First-principles data

Q: What does r²SCAN give for In$_{4}$Ga$_{2}$As$_{3}$Sb$_{3}$ (No. 156) ([1$\bar{1}$00] axis strained uniaxially by +0.5%) (remark: without LO-TO splitting)?
A: The maximum zone-center phonon frequency (no LO-TO splitting) is 246 cm⁻¹.

Q: What does HSE06 give for NbAu2 (P6/mmm)?
A: The volume is 17 Å³ per atom.
Experimentally, it has a volume of 16.69 Å³/atom (diffraction).

Q: What does PET-OMat-S (machine-learned potential) give for Ba2Ir2RhAuB4 (C222) (remark: without LO-TO splitting)?
A: The maximum zone-center phonon frequency (no LO-TO splitting) is 638 cm⁻¹.

Q: What does PET-OMat-S (machine-learned potential) give for Cu2MnGeSe4 (I-42m)?
A: The elastic stiffness c44 is 30.03 GPa, the ν$_{VRH}$ is 0.329, the v$_{L}$ (polycrystal) is 4.107 km s⁻¹, the aggregate shear-wave velocity V$_{S}$ is 2.071 km s⁻¹ and the θ$_{D}$ from the mean sound velocity is 243.8 K.

Q: What does SevenNet-0 (machine-learned potential) give for D019 Fe3Sn (P63/mmc) (+5.4% shear strain between [11-20] and [0001])?
A: The E$_{strain}$ is 4.125 meV atom⁻¹ and the shear component of the stress tensor is 1.722 GPa.

Q: What does SevenNet-l3i5 (machine-learned potential) give for CsK$_{3}$Au$_{2}$BiSb (No. 6) (remark: doubtful: it relaxed to a cell whose proportions differ from the given one's by over 8%)?
A: The VRH shear modulus G is 3.67 GPa, the VRH-averaged elastic modulus E is 10.07 GPa, the maximum zone-centre vibrational frequency of the computational cell is 180.9 cm⁻¹, the enthalpy of mixing ΔH$_{mix}$ from the Pm end members CsK$_{3}$Au$_{2}$Sb$_{2}$ and CsK$_{3}$Au$_{2}$Bi$_{2}$ is 0.778 meV atom⁻¹, the ν$_{VRH}$ is 0.374 and the v$_{L}$ (polycrystal) is 1.865 km s⁻¹.

Task: estimate the HSE06 result for Li2BaSbP (I4mm).
Answer: calculated min. direct gap 0.888 eV

Task: estimate the MS-PBEl result for Ca$_{2}$FeAgO$_{6}$ (No. 148) (in the Sr$_{2}$FeAgO$_{6}$ lattice).
Answer: calculated band-gap energy 0.0 eV

Task: estimate the HSE06 result for ordered Mg$_{0.875}$Cd$_{0.125}$O (No. 166).
Answer: calculated band-gap energy 4.1 eV

Task: estimate the HSE06 result for D022 MoNi$_{3}$ (No. 139).
Answer: volume 11 Å³ per atom
Experiment gives MoNi3 (Pmmn) a volume of 11.90 Å³/atom (diffraction).

Q: What does PET-OMat-S (machine-learned potential) give for Ti$_{2}$NbMo$_{3}$N$_{6}$ (No. 146)?
A: The lowest zone-center optical phonon frequency (negative if imaginary) is 157.2 cm⁻¹.

Task: estimate the optB86b-vdW result for BaYAgSe3 (Cmcm) (remark: doubtful: it includes the strain energy of another functional's geometry).
Answer: ΔE$_{f}$ -1.6 eV/atom

Task: estimate the HSE06 result for Y$_{6}$Ge$_{3}$Se$_{2}$S (No. 12) (+1.5% (001) biaxial strain, out-of-plane dimension fixed).
Answer: DOS within ~0.4 eV of E$_{F}$ 0.143 states/eV per atom, E$_{strain}$ 5.573 meV atom⁻¹ and ⟨σ$_{∥}$⟩ (tension positive) 2.392 GPa

Q: What does G0W0+BSE give for Cs$_{2}$MgI$_{4}$ (No. 139)?
A: The binding energy of the lowest Q = 0 exciton is 0.680 eV, the optical gap (lowest bright exciton) is 4.468 eV and the refractive index n at 589 nm with electron-hole interaction is 1.907.

Task: estimate the PBEsol+D3(BJ)-ATM result for ScInS$_{2}$ (No. 194).
Answer: ΔE$_{f}$ -1.5 eV/atom

Task: estimate the HSE06 result for Ru7Al (P-6m2).
Answer: calculated band-gap energy 0.0 eV